Comparing methods with experiment: Poisson's ratio

NaBrO3 (P213). Calculations give 0.247 with DFT (PBEsol), 0.243 with PBE0 and 0.266 with DFT (LDA). In the lab it is 0.265 (cubic, single crystal, 298 K, Hill average of single-crystal constants, adiabatic, ultrasonic pulse) and 0.263 (cubic, single crystal, 300 K, Hill average of single-crystal constants, adiabatic, ultrasonic pulse).

Gd2O3 (Ia-3). Calculations give 0.32 with DFT (r2SCAN). Experiment gives 0.276 (cubic, 293 K).

alpha-CsCl (Pm-3m). Calculations give 0.261 with DFT (LDA), 0.268 with PBE0 and 0.251 with DFT (r2SCAN). Experiment gives 0.264 (isotropic value compiled from measured elastic data), 0.27, 0.266 (CsCl type, 298 K, Hill average from single-crystal constants, ultrasonic pulse) and 0.265 (CsCl type, 286 K, Hill average from single-crystal constants, ultrasonic pulse).

rock-salt NaF. Calculations give 0.23 with hybrid DFT (HSE06), 0.231 with DFT (r2SCAN) and 0.231 with DFT (PBE). Experiment gives 0.24.